crystal  space group  system  method  remark  result  experiment
Ca₂In₂O₅  C2/c  -  DFT-LDA  -  volume 13.2 Å³ per atom  -
theta-CuGa₂  -  -  MACE-MPA-0 (machine-learned potential)  -  volume 15.8 Å³ per atom  volume 15.59 Å³/atom (diffraction)
Ag₂Cu₃NiSn₂  Amm2  biaxially strained by +2% in the (001) plane, cell otherwise fixed  GGA-PBEsol  doubtful  energy relative to the unstrained cell 9.524 meV/atom  -
HfZr₄O₁₀  R3̄m  -  r2SCAN meta-GGA  -  volume 10.9 Å³ per atom  -
TbFe6In4Si2  P6/mmm  -  GGA-PBE  -  lattice constant a 5.178 Å; lattice constant c 8.753 Å  -
BaSrHfTiO₆  Pmmm  -  HSE06 hybrid DFT  -  computed smallest direct gap 3.895 eV  -
Al3PAs2  I-4m2  -  GW (G0W0 from PBE)  -  computed band gap 2.10 eV  -
ZrHfC₂  R3̄m  at the lattice parameters of ZrTaC₂  PET-OMAD-S (machine-learned potential)  without LO-TO splitting  highest zone-center phonon frequency 723 cm⁻¹  -
Ba₄ScSbTa₂O₁₂  P4/mmm  -2% axial strain in the [110] direction  GGA-PBEsol  -  mean transverse strain 0.467 %  -
trigonal Te  -  [11̄00]–[112̄0] shear strain: +2.25%  PBEsol+D3(BJ)  -  energy relative to the unstrained cell 1.376 meV/atom; shear stress 0.652 GPa  -
Ge₂ZrTiO₈  P4̄2m  at the lattice parameters of Hf₂ZrTiO₈  GGA-PBE  -  mean distance to the nearest neighbour 1.954 Å; mean distance from the Ge site to its 8 nearest neighbours 2.226 Å  -
Sc2Pt8GaSb  R3m  at 6 GPa  GGA-PBEsol  -  lattice constant a 5.208 Å; lattice constant c 25.71 Å; density 15.19 g/cm³; mean distance to the nearest neighbour 2.683 Å; shortest distance from Sc to its first shell of neighbours 2.855 Å; longest distance from Sc to its first shell of neighbours 3.428 Å  -